DFT results

[the study of adsorption in HSE06 (starting from r2SCAN+rVV10's structures)] magnesium zinc selenide MgZn2Se3 (Imm2, no. 44), (010) surface plane: O adsorption energy (HSE06) = 2.03 eV, S adsorption energy (HSE06) = 0.95 eV, oxygen adsorption energy minus sulfur adsorption energy with the HSE06 hybrid functional = 1.083 eV
[r2SCAN] nickel rhodium germanide NiRh4Ge2 (R-3m, no. 166): crystal density = 10.34 g/cc, decomposition energy ΔEd (compound minus competing phases) = 5 meV per atom, cohesive energy = 5.28 eV/atom, density of states at the Fermi level = 0.47 per eV per atom
[r2SCAN] intermetallic Gd2PdAl3 (P63/mmc, no. 194), neutral Pd-site vacancy: total magnetic moment change ΔM upon vacancy formation = -0.96 μ_B
[r2SCAN+rVV10] Bi1 Br1 Se2 Sn1 (Pnma, no. 62): magnetic moment = 0.00 μB per atom
[r2SCAN] Li8 O9 Te2 (P-1, no. 2): magnetic moment = 0.00 μB per atom
[G0W0 with spin-orbit coupling] B1 Ga1 Li2 S4 (I-4, no. 82): calculated band gap = 4.72 eV
[r2SCAN+rVV10] ordered Cs0.75Na0.25Te (Immm, no. 71), (001) surface plane: ionisation energy = 2.56 eV
[r2SCAN] barium zinc beryllium oxide BaZnBe2O4 (P-62c, no. 190): shear modulus = 70 GPa, E = 179 GPa
[HSE06] double perovskite Ba2NiMoO6: calculated band gap = 3.61 eV
[HSE06] monoclinic indium vanadate (C2/m, no. 12): calculated minimum direct band gap = 4.66 eV, calculated band gap in the presence of spin-orbit coupling = 4.53 eV
[r2SCAN+U] Co(HCO2)2·2H2O (P21/c, no. 14): calculated minimum direct band gap = 3.66 eV
[r2SCAN] barium zirconium oxide Ba3Zr2O6 (I4/mmm, no. 139): formation energy from the elements = -3.17 eV/atom
[r2SCAN+rVV10] calcia, without spin polarization: mean atomic volume = 13.7 A^3/atom [experiment: CaO (Fm-3m): volume = 13.91 Å³/atom (diffraction)]
[r2SCAN0] Zr15VO32 (P1): mean atomic volume = 11.0 A^3/atom
[r2SCAN] intermetallic CuAu4Ga (Cmmm, no. 65): formation energy from the elements = -0.08 eV/atom
[RPBE] ordered Hf0.8Zr0.2N (I4/m, no. 87), (001) surface plane: adsorption energy of intact NH3 (RPBE) = -0.61 eV